With SevenNet-0 (machine-learned potential), we obtain for rutile VO₂ a volume of 10.4 Å³ per atom. Experiment gives VO2 (P42/mnm) a volume of 9.77 Å³/atom (diffraction).
Calculations on the calcium tin fluoride CaSnF₆ [R3̄] with SevenNet-l3i5 (machine-learned potential) yield a volume of 18.8 Å³ per atom.
Calculations on trigonal Te (under biaxial strain of -1% in the (0001) plane) with r²SCAN+D4 yield a volume of 34.1 Å³ per atom. When unstrained Te (P3221) is measured, the volume is 33.77 Å³/atom (diffraction).
With LDA, we obtain for α-CsPbI₃ (at 2 GPa) a volume of 43.5 Å³ per atom. In experiments on CsPbI3 (Pnma) at ambient pressure, the volume is 44.39 Å³/atom (293 K, diffraction).
Calculations on CuSn [P6/mmm] with r²SCAN+rVV10 yield a volume of 18.9 Å³ per atom. Measurements on CuSn (P63/mmc) find a volume of 19.33 Å³/atom (diffraction).
With PET-OMAD-S (machine-learned potential), we obtain for Nb₈CN₇ [C2/m] (uniaxially strained by -0.5% along [100]) a volume of 10.5 Å³ per atom.
With PET-OMat-S (machine-learned potential), we obtain for B2 CoFe a volume of 11.5 Å³ per atom. Experimentally, it has a volume of 11.66 Å³/atom (diffraction).
With GGA-PBEsol, we obtain for CuZn2GaSe4 [R3m] (+1% biaxial strain in the (0001) plane) a volume of 22.6 Å³ per atom.
With SevenNet-0 (machine-learned potential), we obtain for the tin germanide SnGe [P6₃mc] a volume of 30.0 Å³ per atom.
With r²SCAN, we obtain for TiHfCN [P4/mmm] (under biaxial strain of +2.25% in the (001) plane) a volume of 11.3 Å³ per atom.
Calculations on the tantalum vanadium nitride TaVN [P4/nmm] with GGA-PBE yield a volume of 11.7 Å³ per atom.
With GGA-PBEsol, we obtain for the niobium molybdenum oxide Nb₃MoO₈ [Cmmm] (under biaxial strain of -1% in the (100) plane) (remark: doubtful) a volume of 11.3 Å³ per atom.
With GGA-PBEsol, we obtain for the W-Mo-Co compound W₃Mo₃Co₇ [R3m] (uniaxially strained by +3% along [0001]) a volume of 12.5 Å³ per atom.
With LDA, we obtain for Ga₄TeSe₂S [P3m1] a volume of 24.0 Å³ per atom.
Calculations on In₃BP₃Sb [P3m1] with PET-OMat-S (machine-learned potential) yield a volume of 24.5 Å³ per atom.
Calculations on the lead aluminum niobium oxide Pb₂AlNbO₆ [P4/mmm] (under biaxial strain of +0.5% in the (001) plane) with PET-OMAD-S+D3(BJ) (machine-learned potential) yield a volume of 12.0 Å³ per atom.
With PET-OMat-S (machine-learned potential), we obtain for the cesium niobium aluminum germanide Cs₃NbAl₂Ge₃ [P6̄2m] a volume of 35.1 Å³ per atom.
With GGA-PBE, we obtain for the zirconium titanium silicide ZrTiSi₂ [Pmn2₁] (under biaxial strain of +1.2% in the (001) plane) a volume of 16.6 Å³ per atom.
With r²SCAN, we obtain for Zn₄SSeTe₂ [P3m1] a volume of 24.8 Å³ per atom.
Calculations on the Ag-Cu-Al compound Ag₂Cu₂Al₃ [I4mm] (under biaxial strain of +1% in the (001) plane) with GGA-PBEsol yield a volume of 14.5 Å³ per atom.
With GGA-PBE, we obtain for Hg₆ZnSeTe₆ [R3m] (under biaxial strain of -1% in the (0001) plane) a volume of 34.6 Å³ per atom.
Calculations on the iron iodide FeI₃ [P6₃/mcm] with rev-vdW-DF2 yield a volume of 31.3 Å³ per atom.
With GGA-PBEsol, we obtain for the indium scandium oxide InScO₃ [P3m1] (under biaxial strain of +1.2% in the (112̄0) plane) a volume of 11.8 Å³ per atom.
Calculations on Cd₃SSeTe [Imm2] (under biaxial strain of +1% in the (001) plane) with GGA-PBE yield a volume of 30.7 Å³ per atom.